With PET-OMat-S+D3(BJ) (machine-learned potential), we obtain for CaBiS2F (P4/nmm) a volume per atom of 21.2 Å³ per atom.
With r²SCAN, we obtain for rutile zinc(II) fluoride a volume per atom of 11.6 Å³ per atom. Measurements on it find a volume of 11.56 Å³/atom (diffraction).
Calculations on natrite (disodium carbonate) with GGA-PBE yield a volume per atom of 12.0 Å³ per atom. When Na2CO3 (C2/m) is measured, the volume is 11.52 Å³/atom (diffraction).
With rev-vdW-DF2, we obtain for SnBiSbTe4 (R3m) a volume per atom of 33.4 Å³ per atom.